Computed values

| crystal | symmetry | system | theory | remark | result | observed |
|---|---|---|---|---|---|---|
| FePt₄Pd | P4/mmm | FM configuration | r2SCAN | - | density of states N(E) averaged over approximately E_F ± 0.4 eV 1.052 states/eV per atom; spin polarization near the Fermi level -18.35 %; maximum spin magnetic moment on a single atom 3.317 Bohr magnetons | - |
| TiWS₂Se₂ | P-3m1 | under biaxial strain of -0.5% in the (0001) plane | OFR2 | - | density of states N(E) averaged over approximately E_F ± 0.4 eV 0.249 states/eV per atom | - |
| Pd₄Ge | P4/nbm | - | r2SCAN+SOC | - | atomic volume 15.7 Å³ per atom | - |
| CoNi₅Al | I4mm | same cell size and shape as CoCu₅Al | GAM | - | density of states N(E) averaged over approximately E_F ± 0.2 eV 1.380 states/eV per atom; spin polarization near the Fermi level -73.94 %; maximum spin magnetic moment on a single atom 1.982 Bohr magnetons | - |
| FeRh₄ZnCd₂ | P4/mmm | - | HSE06 | not the ground state; doubtful: it includes the strain energy of another functional's geometry | E_form -0.31 eV/atom | - |
| rosiaite-type PbSb₂O₆ | - | - | WC | - | atomic volume 15.1 Å³ per atom | volume 14.49 Å³/atom (diffraction) |
| NiSeO₄ | Cmcm | - | optPBE-vdW | not the ground state | E_form -0.75 eV/atom | - |
| TaMoRu₃Co₃ | P-4m2 | - | r2SCAN | - | density of states N(E) averaged over approximately E_F ± 0.2 eV 0.843 states/eV per atom | - |
| SmRuGe | P4/nmm | - | N12 | - | magnetic moment per atom 2.01 μB per atom | - |
| Mo₂W₅ | R-3m | - | PET-MAD-S 1.6 (machine-learned potential) | - | atomic volume 15.9 Å³ per atom | - |
| alpha-CO | - | under uniaxial strain of -3.6% in the [001] direction | HSE06+D3 | - | median energy of optical excitations 12.60 eV; E_strain 0.297 meV/atom; uniaxial stress (tension positive) 0.000 GPa | - |
| ordered BiGaS₁.₅Te₁.₅ | R3m | - | rev-vdW-DF2 | - | atomic volume 26.3 Å³ per atom | - |
| InGaBi2 | C2/m | +2.4% biaxial strain in the (001) plane | HSE06 | - | density of states N(E) averaged over approximately E_F ± 0.2 eV 0.315 states/eV per atom | - |
| MoFeIr₂ | P4/mmm | - | r2SCAN | - | elastic-constant Debye temperature T_D 494.3 K | - |
| La4PdO7 | C2/m | - | HSE06 | - | computed bandgap 2.22 eV | - |
| C5H6N2S4 | P-1 | at 6 GPa | r2SCAN+D3(BJ) | - | atomic volume 10.1 Å³ per atom | - |
| ordered In₂Se₀.₅S₀.₅ | Amm2 | under biaxial strain of +0.5% in the (001) plane | r2SCAN+SOC | - | density of states N(E) averaged over approximately E_F ± 0.2 eV 0.209 states/eV per atom | - |
| La₄Au₃Zn | Pmm2 | - | r2SCAN | - | atomic volume 27.7 Å³ per atom | - |
| FePd2PtNi4 | Pm | - | BEEF-vdW | - | magnetic moment per atom 0.82 μB per atom | - |
| TiNb₅Si₃ | R3 | - | PET-OMat-S (machine-learned potential) | without LO-TO splitting | highest Γ-point phonon frequency 399 1/cm | - |
| ordered ReS₁.₅Se₀.₅ | R3m | - | rVV10 | - | computed bandgap 0.00 eV | - |
| Y₂ScInSb₄ | I-4m2 | - | r2SCAN | - | D_calc 5.899 g/cm^3; mean distance to the closest neighbouring atom 3.045 Å; a-axis length 6.114 Å; length of lattice vector c 12.42 Å; mean distance d_avg of the 6 nearest atoms from the Sb site 3.073 Å | - |
| CuC₄P₃ | Ima2 | - | HSE06+D3(BJ) | - | computed bandgap 0.00 eV | - |
| MgAgZn₂Se₄ | Ama2 | - | PBEsol | - | elastic-constant Debye temperature T_D 193.8 K | - |
| Fe2CrCSn | P4/mmm | - | r2SCAN | - | atomic volume 12.4 Å³ per atom | - |
| TaPtS₂Se₂ | Cm | - | r2SCAN+D3(BJ) | - | atomic volume 20.7 Å³ per atom | - |
| PtS₂ | R-3m | pressure: 8 GPa | HSE06+D3 | - | atomic volume 19.0 Å³ per atom | PtS2 (P-3m1) at ambient pressure: volume 18.26 Å³/atom (diffraction) |
| Sn3Pb5O8 | I4mm | - | SevenNet-l3i5 (machine-learned potential) | - | compression modulus 26 GPa | - |
| SrRhO6Br | P312 | - | SevenNet-0+D3(BJ) (machine-learned potential) | - | E_form -0.90 eV/atom | - |
| CO₂-III | Cmce | - | OFR2 | - | conduction-band effective mass 0.72 mₑ | - |
| CoSnO3 | R-3 | - | BEEF-vdW | - | magnetic moment per atom 0.60 μB per atom | - |
| MgZn₂O₃ | I-4m2 | - | PBEsol | without LO-TO splitting | highest Γ-point phonon frequency 579 1/cm | - |